DFT results

Ga<sub>5</sub>InN<sub>6</sub> in Cm; PBE; computed band gap: 1.1 eV
Al<sub>2</sub>PAs in P3m1, -4.5% biaxial strain in the (11-20) plane; r²SCAN; lowest optical phonon at the zone centre (negative if imaginary): 45.12 cm⁻¹; mean electronic relative permittivity: 7.862; long-wavelength refractive index (mean over directions): 2.804
MoHfBaO<sub>6</sub> in F-43m; PET-MAD-S 1.6 (machine-learned potential); shear modulus (Hill average): 103.4 GPa; Young's modulus (Hill average): 261.2 GPa; elastic constant C11: 390.1 GPa; elastic constant C12: 80.12 GPa; elastic constant C44: 78.44 GPa
CuAu-ordered GaInSb<sub>2</sub>; PET-OMat-S (machine-learned potential); elastic constant C44: 28.20 GPa; Poisson's ratio (Hill average): 0.270; Vickers hardness (empirical estimate): 3.177 GPa; longitudinal speed of sound in a polycrystal: 3.534 km/s; transverse speed of sound in a polycrystal: 1.983 km/s; elastic Debye temperature: 204.4 K
wurtzite carborundum, started as wurtzite; r²SCAN; energy relative to the P63mc structure: 4.18 meV/atom
wurtzite cadmium(II) telluride in P6<sub>3</sub>mc; LDA; volume: 34 Å³ per atom [experiment: CdTe (F-43m): volume 34.01 Å³/atom (diffraction)]
KNaH2Te2 in Pm, +3.6% uniaxial strain along [010]; HSE06@PBE; computed band gap: 2.9 eV
Sc2Se2Te, sheet, +1.2% biaxial strain in its plane; PBEsol; computed smallest direct gap: 1.390 eV